Al3BP3Sb [No. 38]; DFT (r2SCAN); V/N: 20 A^3/atom
TaNb2Mo5 [No. 139]; DFT (r2SCAN); V/N: 16 A^3/atom
ordered HgS0.25Se0.75 [No. 8]; MACE-MPA-0 (machine-learned potential); V/N: 30 A^3/atom
L12 Pt3Pb [Pm-3m]; DFT (PBEsol); V/N: 17 A^3/atom; vs measured: volume 16.71 Å³/atom (diffraction)
Cd2SePo [I-42d]; hybrid DFT (HSE06); V/N: 33 A^3/atom
Sr2BiH2 [I4/mmm]; HISS; V/N: 23 A^3/atom
TaNb6Pd [No. 200]; MACE-MPA-0 (machine-learned potential); V/N: 18 A^3/atom
SrZrO3 [No. 167]; DFT (r2SCAN); V/N: 14 A^3/atom; vs measured: SrZrO3 (Pnma): volume 13.79 Å³/atom (diffraction)
ordered Cd0.75Hg0.25Se [No. 160]; optB88-vdW; V/N: 30 A^3/atom
CsLiO [No. 129]; DFT (LDA); V/N: 17 A^3/atom
Ca2Mg2AsSe2Cl [No. 44]; DFT (r2SCAN); V/N: 24 A^3/atom
YSF [No. 62], -2% (001) biaxial strain; r2SCAN+D3(BJ); V/N: 20 A^3/atom; vs measured: unstrained YSF (P63/mmc): volume 19.88 Å³/atom (diffraction)
MgPd3Ni2 [No. 164]; EAM (force field); V/N: 15 A^3/atom
ordered Pb2Hg0.5Zn0.5Te3 [No. 156]; DFT (PBEsol); V/N: 40 A^3/atom
Ni3Sb [No. 221]; DFT (PBEsol); V/N: 12 A^3/atom; vs measured: Ni3Sb (Pmmn): volume 13.02 Å³/atom (diffraction)
Cu2TeBr6 [No. 148]; rev-vdW-DF2; V/N: 29 A^3/atom